## Sr2NF [R-3m]
PET-MAD-S 1.6 (machine-learned potential) results
lowest optical phonon at the zone centre (negative if imaginary): 109.0 cm⁻¹

## HfWO4(010) slab [Cmmm], 6.9 Å film
r²SCAN results
surface energy: 0.99 J/m2

## RhGe [Pnma]
GGA-PBE results
remark: doubtful: it includes the strain energy of another functional's geometry
formation energy: -0.53 eV/atom
measured: formation enthalpy = -110 kJ/mol (by direct synthesis calorimetry)

## SrCa6Pb [P4/mmm], neutral native lead interstitial (Pb_i), 32-atom cell, from the pure elements
GGA-PBE results
remark: doubtful: it includes the strain energy of another functional's geometry
formation energy: -0.36 eV

## ordered Ge0.5Si0.5O2(100) slab [Cmmm], 12.1 Å film
r²SCAN results
ionization potential: 8.44 eV

## PbSiGe2 [R3m], (11-20) surface, 10.4 Å film
LDA results
work function: 4.67 eV

## RuIrSi4(11-20) slab [R-3m], 7.7 Å film
GGA-PBEsol results
mean distance to the nearest neighbour: 2.399 Å
distance between the film's outermost nuclei: 6.129 Å
shortest distance between two atoms: 2.363 Å

## ordered Ga0.5Al0.5P [R3m], neutral gallium vacancy (VGa), 28-atom cell, from the pure elements
GGA-PBE results
remark: doubtful: it includes the strain energy of another functional's geometry
formation energy: 4.32 eV